Calculated properties

compound & space group & case & method & result & expt. \\
\hline
PuAl3 & Pm-3m & - & PBEsol & cell length a 4.208 Å; ρ 7.245 g/cm3; mean nearest-neighbour distance 2.975 Å; shortest Al–neighbor distance in the first coordination shell 2.975 Å; d$_{max}$ from Al to its first coordination shell 2.975 Å & a = 4.262 Å (Cu3Au type), density = 6.862 g/cm³ (cubic, form stable above 1483 K, X-ray density) \\
Al2SSe2 & Cc & -1% uniaxial strain along [001] & HSE06 & cell length a 11.66 Å; lattice parameter b 6.661 Å; lattice parameter c 7.277 Å; ρ 3.336 g/cm3; mean nearest-neighbour distance 2.276 Å; shortest Al–neighbor distance in the first coordination shell 2.181 Å & - \\
ScAl4N5 & Immm & - & r2SCAN & cell length a 2.912 Å; lattice parameter b 4.200 Å; lattice parameter c 14.61 Å; ρ 4.144 g/cm3; mean nearest-neighbour distance 2.023 Å; shortest Al–neighbor distance in the first coordination shell 1.988 Å & - \\
C$_6$H$_{12}$N$_2$PdS$_4$ & #2 & under biaxial strain of -2% in the (100) plane & HSE06+D3 & cell length a 6.597 Å; lattice parameter b 6.891 Å; lattice parameter c 7.449 Å; ρ 2.034 g/cm3; mean nearest-neighbour distance 1.274 Å; shortest Pd–neighbor distance in the first coordination shell 2.308 Å & C6H12N2PdS4 (P-1): a = 6.482, b = 7.034, c = 7.68 Å (295 K, X-ray diffraction, on the paper's own axes) \\